Calculated properties

| Crystal | Symmetry | Case | experiment | Method | Remark | Result |
|---|---|---|---|---|---|---|
| Sn5GeSi3C | Cm | - | - | PET-MAD-S 1.6 (machine-learned potential) | - | formation energy per atom 0.3 eV/atom |
| CdHg2Zn2Se5 | R3m | - | - | SevenNet-l3i5 (machine-learned potential) | - | volume 28 Å³/atom |
| SrZn$_{2}$O$_{3}$ | Immm, orthorhombic | ε$_{biax}$ = -4.5% in the (001) plane | - | MACE-MPA-0 (machine-learned potential) | - | E$_{strain}$ 32.95 meV atom⁻¹; avg. in-plane stress (+ = tension) -9.366 GPa |
| chlorine azide | Cmc2$_{1}$, orthorhombic | at a pressure of 8 GPa | - | HISS | - | calculated smallest valence-to-conduction band gap at the same k-point 3.993 eV |
| Rb2NaInI4 | P2/m | +1.5% biaxial strain in the (100) plane, other dimensions held | - | HSE06 | - | calculated band gap E$_{g}$ 3.5 eV |
| Ca$_{2}$Ge$_{3}$ | C2/m, monoclinic | - | - | LDA | - | calculated band gap E$_{g}$ 0.0 eV |
| MgGeSe2 | R-3m | - | - | GGA-PBEsol | without LO-TO splitting | highest-frequency Γ mode without LO–TO splitting 246 cm^-1 |
| chalcopyrite cadmium germanium phosphide | I$\bar{4}$2d, tetragonal | - | band gap 1.8 eV | MGGAC | - | calculated smallest valence-to-conduction band gap at the same k-point 1.988 eV |
| ordered Sc$_{0.5}$Al$_{0.5}$N | P$\bar{4}$m2, tetragonal | at a pressure of 8 GPa | - | r²SCAN | - | volume change -4.157 % |
| Fe2Ni3Cu | P4/mmm | - | - | SevenNet-l3i5 (machine-learned potential) | - | formation energy per atom 0.0 eV/atom |
| Mo$_{4}$Pt$_{3}$Ag | Cmm2, orthorhombic | - | - | PET-OMat-S (machine-learned potential) | - | formation energy per atom -0.1 eV/atom |
| Bi2O2BrI | P4mm | - | - | rev-vdW-DF2 | - | bulk elastic modulus 36 GPa |
| MoGeSi | I4mm, tetragonal | - | - | GGA-PBEsol | - | C$_{33}$ 424.9 GPa; C$_{44}$ 175.1 GPa; isotropic Poisson ratio (VRH) 0.179; polycrystalline P-wave velocity 7.303 km/s; transverse elastic wave velocity in the polycrystal 4.565 km/s; Debye temperature from elastic constants 620.3 K |
| Sn5SSe3Te | R3m | - | - | HSE06 | - | calculated band gap E$_{g}$ 0.3 eV |
| AlB2-type zirconium diboride | - | - | volume 10.18 Å³/atom (diffraction) | rSCAN | - | volume 10 Å³/atom |
| IrRh5Ni3 | P31m | - | - | r²SCAN | - | net magnetic moment μ 0.4 μB/atom |
| YAu$_{3}$B$_{2}$ | P6/mmm, hexagonal | - | - | r2SCAN+SOC | - | formation energy per atom 0.1 eV/atom |
| CaVZnF6 | P312 | +3.6% biaxial strain in the (0001) plane | - | GGA-PBEsol | - | net magnetic moment μ 0.3 μB/atom |
| PdCd | Pmma, orthorhombic | with the lattice vectors of PdAg | - | HSE06 | - | density of states within about 0.4 eV of the Fermi energy 0.229 states/eV per atom |
| K$_{2}$AuLiS$_{2}$ | C2/m, monoclinic | - | - | HSE06 | - | conduction-band effective mass 0.58 m_e |
| Te$_{2}$Se | R3m, rhombohedral | - | - | PET-OMat-S+D3(BJ) (machine-learned potential) | - | volume 29 Å³/atom |
| Hf$_{3}$S$_{4}$Te$_{2}$ | P$\bar{3}$m1, trigonal | - | - | LDA | - | formation energy per atom -1.4 eV/atom |
| Hf$_{3}$Bi | Pm$\bar{3}$n, cubic | with the lattice vectors of Nb$_{3}$Bi | - | HSE06 | - | calculated band gap E$_{g}$ 0.0 eV |
| Sc$_{2}$HfCu | P4/mmm, tetragonal | uniaxial strain ε = -0.5% along [001] | - | r²SCAN | without LO-TO splitting | highest-frequency Γ mode without LO–TO splitting 192 cm^-1 |
| TiPt$_{6}$Pd | P4/mmm, tetragonal | ε$_{biax}$ = +2% in the (001) plane | - | r²SCAN | without LO-TO splitting | highest-frequency Γ mode without LO–TO splitting 187 cm^-1 |
| BaBiO$_{2}$I | I4mm, tetragonal | - | BaBiO2I (Cmcm): volume 24.69 Å³/atom (diffraction) | r2SCAN+D4 | - | volume 24 Å³/atom |
| BaSr$_{2}$Cd$_{2}$O$_{5}$ | C2/m, monoclinic | - | - | r²SCAN | - | crystal density 6.361 g cm⁻³; mean distance to the closest neighbouring atom 2.430 Å; cell length a 11.75 Å; b-axis lattice constant 3.547 Å; c lattice constant 8.774 Å; angle β between the conventional lattice vectors a and c 118.2 deg |
| PbSb$_{2}$SnO$_{6}$ | R3, rhombohedral | - | - | HSE06 | - | volume 19 Å³/atom |
| Zn$_{3}$S$_{2}$Te | P3m1, trigonal | - | - | GGA-PBEsol | doubtful: the gap is so narrow that the bands may be inverted | hole eff. mass (directional harmonic avg.) 0.215 m_e |
| TaV2SiC4 | P3m1 | - | - | optB88-vdW | - | density of states within about 0.2 eV of the Fermi energy 0.640 states/eV per atom |
| MoNi$_{2}$Ru | P4/mmm, tetragonal | - | - | r2SCAN+SOC | - | density of states within about 0.2 eV of the Fermi energy 1.520 states/eV per atom; mean Fermi speed 2.634 10⁵ m/s |
| CdGa2Se4 | P-42m | - | CdGa2Se4 (I-4): smallest direct gap 2.43 eV (optical absorption) | r2SCAN50 | - | calculated smallest valence-to-conduction band gap at the same k-point 4.491 eV |